Simulation summary

Q: What does PBEsol give for RuTiSc in Pmmm?
A: The DOS near E$_F$ (about ±0.4 eV) is 0.906 states/eV per atom.

Q: What does TASK give for Ga$_6$InN$_5$As$_2$ in R3m?
A: The DOS near E$_F$ (about ±0.4 eV) is 0.089 states/eV per atom.

Task: estimate the PET-OMat-S+D3(BJ) (machine-learned potential) result for Ga2O3 in Pnma (+1.5% uniaxial strain along [100]).
Answer: cell volume per atom 12 Å³ per atom
When unstrained Ga2O3 (C2/m) is measured, the volume is 10.44 Å³/atom (273 K, diffraction).

Task: estimate the HSE06 result for MnCrNb$_2$ in Fm$\bar{3}$m.
Answer: computed energy band gap 0.0 eV

Q: What does r2SCAN give for K$_2$GeBr$_4$ in I4/mmm (remark: without LO-TO splitting)?
A: The highest-frequency Γ mode without LO–TO splitting is 135 cm-1.

Task: estimate the rev-vdW-DF2 result for ZrSn$_2$SeTe$_5$ in P3m1.
Answer: DOS near E$_F$ (about ±0.2 eV) 0.426 states/eV per atom

Q: What does LAK give for hexagonal delafossite CuYO$_2$ (ε$_{biax}$ = +2.4% in the (10$\bar{1}$0) plane)?
A: The CBM effective mass is 0.74 m_0.

Q: What does r2SCAN give for W$_2$TaB$_4$ in Immm?
A: The DOS near E$_F$ (about ±0.2 eV) is 0.292 states/eV per atom.

Task: estimate the r2SCAN result for Pb$_2$InLa$_6$ in P$\bar{6}$2m.
Answer: cell volume per atom 35 Å³ per atom

Task: estimate the r2SCAN result for IrBaSiO$_6$ in P312.
Answer: DOS near E$_F$ (about ±0.2 eV) 0.187 states/eV per atom, spin polarization around the Fermi energy 64.63 % and largest local magnetic moment (spin contribution) 1.521 μ_B

Q: What does PBEsol give for CaAu2GeS2Se2 in P21212?
A: The hole effective mass m$_h$* harmonically averaged over directions is 0.475 m_0.

Q: What does TM give for Ge4SeTe3 in Pmc21 (+1.5% biaxial strain in the (001) plane)?
A: The computed min. direct gap is 0.616 eV.

Task: estimate the r2SCAN+D3(BJ) result for C$_{31}$H$_{19}$N$_3$ in Cc (ε$_{biax}$ = -0.5% in the (001) plane) (remark: doubtful: the cell isn't fully relaxed).
Answer: cell volume per atom 10 Å³ per atom
As measured, unstrained C31H19N3 (Cc) has a volume of 10.31 Å³/atom (102 K, diffraction).

Q: What does OFR2 give for FeCo2Ga4 in I4/mmm (+2.4% biaxial strain in the (001) plane) (remark: doubtful)?
A: The net spin moment is 0.0 μB/atom.

Q: What does r2SCAN give for Al$_8$PAs$_4$Sb$_3$ in R3m (at the lattice parameters of Ga$_8$PAs$_4$Sb$_3$)?
A: The average nearest-neighbor distance is 2.480 Å and the mean distance d$_{avg}$ of the 4 nearest atoms from the Al site is 2.524 Å.

Task: estimate the HSE06+D3 result for trifluorosilane in P6$_3$ (pressurized to 8 GPa).
Answer: computed min. direct gap 10.56 eV

Q: What does PBEsol give for dolomite-type MgCdC2O6 in R-3 (-4.5% uniaxial strain along [11-20]) (remark: doubtful)?
A: The hole effective mass m$_h$* harmonically averaged over directions is 2.450 m_0.

Task: estimate the PBEsol result for TaSr$_2$NO$_3$ in Immm (pressurized to 4 GPa).
Answer: cell volume per atom 14 Å³ per atom

Q: What does PBEsol give for CuSbAs$_2$ in I$\bar{4}$2d?
A: The computed energy band gap is 0.0 eV.

Task: estimate the PBEsol result for Cu$_3$Ti$_2$Hf$_2$ in P3m1.
Answer: formation energy from the elements -0.1 eV atom⁻¹

Task: estimate the PBEsol result for InCuSr$_2$O$_3$S in P4/nmm.
Answer: CBM effective mass 0.22 m_0

Task: estimate the PBE0 result for Zn$_3$SeTe$_2$ in C222 (ε$_{biax}$ = +1.5% in the (001) plane).
Answer: computed min. direct gap 1.582 eV

Task: estimate the r2SCAN result for vanadium monoselenide in P6$_3$/mmc (uniaxial strain ∥ [1$\bar{1}$00]: +1.6%) (remark: not the ground state).
Answer: computed energy band gap 0.0 eV

Task: estimate the LAK result for Cu2ZnSiTe4 in Aem2.
Answer: computed energy band gap 0.7 eV
As measured, Cu2ZnSiTe4 (stannite, I-42m) has a band gap of 1.47 eV (300 K, direct).